Formula, Symmetry, Case, Functional, Remark, Result, observed
Al2Cu, Immm, "(001) surface, 12.4 Å film", PW91, doubtful: it includes the strain energy of another functional's geometry, surface energy per unit area 0.91 J/m^2, -
monoclinic GaAlO3, -, "(100) slab, 17.5 Å thick", PBEsol, -, calculated band gap Eg 3.13 eV, "GaAlO3 (alloy, R-3c): band gap 6.45 eV (film, XPS energy-loss onset)"
C15 HfZn2, Fd-3m, "neutral Zn vacancy, 24-atom cell, Zn-rich", PBE, doubtful: it includes the strain energy of another functional's geometry, E_form 1.60 eV, -
PbCdTe2, R-3m, "neutral lead on the tellurium site, 28-site supercell, all Δμ = 0 relative to the elemental phases", r2SCAN, -, E_form 1.87 eV, -
FeB-type TiSi, Pnma, "neutral C interstitial, 32-atom cell, Ti-rich", r2SCAN, -, E_form 1.69 eV, -
BaHgO2, R-3m, "(11-20) slab, 4.2 Å thick", PBEsol+D3(BJ), -, calculated min. direct gap 3.036 eV, -
ordered Ba0.5Sr0.5Zr0.5Ti0.5O3, F-43m, -, r2SCAN, -, volume per atom 13.4 Å3/atom, -
MnP (manganese phosphide), Pnma, "(100) slab, 10.3 Å thick", PBEsol, -, mean nearest-neighbour distance 2.252 Å; slab thickness d between the centres of the outermost atoms 9.522 Å; shortest interatomic distance d_min 2.240 Å, -
Ba2AlTaO6 (barium aluminum tantalate), Fm-3m, "cadmium-for-aluminum substitution, 1/4 substitution", PBEsol, -, lattice constant a 8.038 Å; ⟨d⟩ from the doped site to its 6 NNs 2.109 Å; relative change in volume per atom 3.829 %, -
ordered InGa0.5Al0.5O3, P-6m2, "neutral missing oxygen atom (next to 1 Al), 30-site supercell, all Δμ = 0 relative to the elemental phases", PBEsol, -, E_form 4.71 eV, -
alpha-quartz silica, -, "nitrogen-for-oxygen substitution, 1/18 substitution", HSE06@PBE, -, calculated maximum bandgap in the neighbourhood of the Fermi energy 3.753 eV; calculated energy gap between occupied and unoccupied states 2.895 eV; net magnetic moment of the simulation cell (spin only) 1 μB; max. atomic spin moment ms 0.285 μB, "undoped SiO2 (α-quartz, P3121): band gap 8.9 eV"
Te (tellurium), P3121, "substitutional chlorine dopant, 1/27 substitution", PBE, -, lattice constant a 4.600 Å; unit cell dimension c 5.781 Å; ⟨d⟩ from the doped site to its 2 NNs 2.922 Å; relative change in volume per atom -0.866 %, -